Computed values

With r2SCAN+U, Reuss's bound, as under hydrostatic pressure, we obtain for BaMnF4 (Cmc21) a bulk modulus of 54 GPa.
As measured, TiOCl (Pmmn) has a bulk modulus of 31 GPa (orthorhombic layered oxyhalide, ambient-pressure phase, 300 K, synchrotron x-ray powder diffraction). With r2SCAN0, we obtain for titanium(III) oxychloride (Pmmn, orthorhombic) a bulk modulus of 31 GPa.
With r2SCAN0, we obtain for CeIr2 (Fd-3m) a net moment of 0.3 μB per atom.
Experimentally, AlN (F-43m) has a highest zone-centre phonon of 646 cm⁻¹ (film, infrared spectroscopic ellipsometry). Calculations on 3C-aluminum nitride with HSE06 hybrid DFT (remark: without LO-TO splitting) yield a top optical phonon of 665 cm⁻¹.